Simulation summary

* sphalerite-type CdTe: HSE computed smallest direct gap 1.603 eV; vs measured: band gap = 1.44 eV (cubic, direct)
* Ga3BP4 [P-43m]: PBE+D3 mean electron mass 0.28 m_e
* C [Fd-3m], +2% biaxial strain in the (001) plane: GGA-PBEsol (remark: without LO-TO splitting) top optical phonon 1273 cm-1; vs measured: unstrained C (diamond, Fd-3m): highest zone-centre phonon = 1332 cm⁻¹ (single crystal, T2g, Raman)
* calcite-type ZnCO₃: HSE06@PBE computed band gap 5.83 eV
* cubic ZnLa [Pm3̄m, No. 221]: GGA-PBEsol density of states within about 0.2 eV of the Fermi level 1.015 states/eV per atom, mean Fermi velocity 4.260 10⁵ m/s, Drude plasma energy (mean over directions) 5.076 eV, resistivity times mean free path, ρλ (mean over directions) 10.67 10⁻¹⁶ Ω m²
* rhombohedral ordered In₀.₅Ga₀.₅N [R3̄m, No. 166], +2% uniaxial deformation along [0001]: PBEsol on HSE06 bands + spin-orbit coupling electron mobility at 300 K (mean over directions) 569.6 cm²/(V s), electron mobility at 300 K (along the stress) 590.2 cm²/(V s), electron mobility at 300 K (across the stress, on average) 559.3 cm²/(V s), hole mobility at 300 K (mean over directions) 58.29 cm²/(V s), hole mobility at 300 K (along the stress) 38.67 cm²/(V s), hole mobility at 300 K (across the stress, on average) 68.10 cm²/(V s)
* tetragonal Ta₂NbC₃ [I4/mmm, No. 139]: r²SCAN (remark: without LO-TO splitting) top optical phonon 639 cm-1
* AlB2-type NbB₂: GGA-PBEsol elastic Debye temperature 883.5 K; vs measured: Debye temperature = 617 K (calorimetric, low temperature, acoustic modes only convention, low-temperature heat capacity)
* B1 MgO, +1.6% uniaxial deformation along [001]: GW (G0W0@PBE) computed smallest direct gap 7.078 eV; vs measured: unstrained MgO (rock salt, Fm-3m): band gap = 7.83 eV
* tetragonal NbTi₂CN₂ [I4mm, No. 107], lattice fixed to that of Hf₂NbCN₂: SCAN density of states within about 0.2 eV of the Fermi level 0.373 states/eV per atom
* P-AlTi₃C, -2.25% (001) biaxial strain, out-of-plane dimension fixed: DFT-LDA computed band gap 0.00 eV
* alpha-CsCl [Pm-3m]: GGA-PBEsol lattice constant a 4.071 Å, density 4.143 g/cm³, mean distance to the nearest neighbour 3.526 Å, shortest distance from Cs to another atom 3.526 Å; vs measured: a = 4.11 Å (CsCl type, 298 K), density = 4 g/cm³